Calculations on the (010) surface of Ta9Nb3In5C8 (space group Pmm2) with DFT-r2SCAN (remark: on (010), next to In) yield a barrier to splitting gaseous H2O in r2SCAN of 0.59 eV, a barrier to splitting adsorbed H2O in r2SCAN of 0.87 eV, a transition-state energy for splitting H2O in r2SCAN of 0.59 eV and an energy of H2O's fragments side by side in r2SCAN of -0.42 eV.
Calculations on monoclinic Bi3SbS6 (space group Pm) with DFT-HSE06 yield a computed band gap of 1.58 eV.
Calculations on GaO(NH2) (space group P2) with r²SCAN+rVV10 yield a net moment of 0.00 μB per atom.
With DFT-r2SCAN, we obtain for the (221) surface of cubic Mg3Pt (space group Pm-3m) a work function of 3.56 eV.
Calculations on orthorhombic Ba2MgAu3 (space group Pmmn) with DFT-r2SCAN yield a volume of 29.0 Å³ per atom.
With DFT-r2SCAN, we obtain for H in an interstitial position in rhombohedral Ta5C4N (space group R-3m) a binding energy of one added H atom of -1.72 eV, a volume that one added H atom takes up of 2.8 Å³ and a change of the cell's net moment with one H atom added of 0.00 μB.
With r²SCAN+rVV10, we obtain for CsTl3F4 (space group Pm) a volume of 22.4 Å³ per atom.
Calculations on tetragonal Ni5AlP (space group P4/mmm) with DFT (LDA) yield a volume of 10.8 Å³ per atom.
With DFT-r2SCAN, we obtain for the (11-1) surface of La4Ga2O9 cuspidine (remark: on (11−1), nearest to O) a barrier to splitting adsorbed H2 in r2SCAN of 0.13 eV and a transition-state energy for splitting H2 in r2SCAN of -0.05 eV.
Calculations on Ga2O3 (space group P42/nmc) with a learned potential, on a structure that the potential relaxed and DFT didn't yield a volume by a learned potential, on a structure that it relaxed and DFT didn't of 10.34 Å³ per atom, a formation energy by a learned potential, on a structure that it relaxed and DFT didn't of -2.259 eV per atom and an energy above rivals by a learned potential, on a structure that it relaxed and DFT didn't of 17 meV per atom. Experiment gives Ga2O3 (C2/m) a volume of 10.44 Å³/atom (273 K, diffraction). Experiment gives Ga2O3 (β, monoclinic, C2/m) a formation enthalpy of -1089.1 kJ/mol.
Calculations on a Li atom occupying a Zn lattice site in orthorhombic Mg2Zn7InSbTeO16 (space group C2221) with r²SCAN, against HSE06's band edges yield a defect's acceptor level, above the valence-band top of 1.21 eV and a defect's deepest level, from the nearer band edge of 1.21 eV.
With DFT-r2SCAN, we obtain for Ag2MgGeO4 (space group P2/m) an energy of formation of -1.54 eV per atom.
Calculations on cubic Ta3Co2Si (space group Fd-3m) with DFT-r2SCAN yield an energy of formation of -0.37 eV per atom.
Calculations on the (121) surface of orthorhombic RbCaCl3 (space group Pnma) with r²SCAN+rVV10 yield a surface energy of 0.41 J/m².
Calculations on a Be atom occupying an Al lattice site in orthorhombic CuAlS2 (space group Pmc21) with r²SCAN+rVV10 yield a room-temperature width of the acceptor's emission band of 0.19 eV.
With DFT-r2SCAN, we obtain for trigonal SnTe2 (space group P-3m1) a bulk modulus of 20 GPa.
Calculations on the (110) surface of cubic Ru9Al7 (space group Pm-3m) (slab: large) with DFT-r2SCAN yield an adsorption energy of F by r2SCAN of -1.01 eV.
With r²SCAN+U, we obtain for Mn3(AsO4)2 (space group P21/c) an energy of formation of -1.81 eV per atom. As measured, Mn3(AsO4)2 (phase not stated) has a formation enthalpy of -2366.3 kJ/mol, or -1.8865 eV/atom (single crystal, 298.15 K).
Calculations on the (110) surface of tetragonal rutile SnO2 with DFT-r2SCAN yield a surface energy of 1.35 J/m².
Calculations on orthorhombic Ni2FeS3 (space group Imm2) with DFT-r2SCAN yield a largest atomic moment of 3.24 μB, a magnetisation of 0.24 T, a size of the spin polarisation at Fermi level of 51 % and a lead of parallel spins over the best other order of 30.6 meV per magnetic atom.
Calculations on wurtzite MgSe (space group P63mc) with DFT-r2SCAN yield a binding energy of a hydrogen-like donor of 73.8 meV, an orbital radius of a hydrogen-like donor of 14.6 Å and a static permittivity that screens a point charge of 6.7.
Calculations on Cu in an interstitial position in tetragonal Gd4Cr4SiO20 (space group I41/a) with DFT-r2SCAN yield a binding energy of one added Cu atom of -0.08 eV, a volume that one added Cu atom takes up of -7.3 Å³ and a change of the cell's net moment with one Cu atom added of 1 μB.
Calculations on cubic TlMgF3 (space group Fd-3m) with DFT-r2SCAN yield an energy of formation of -3.03 eV per atom.
With DFT-r2SCAN, we obtain for monoclinic Rb4Ir4Pt4Ge3SiAs4 (space group C2) an energy of formation of -0.51 eV per atom.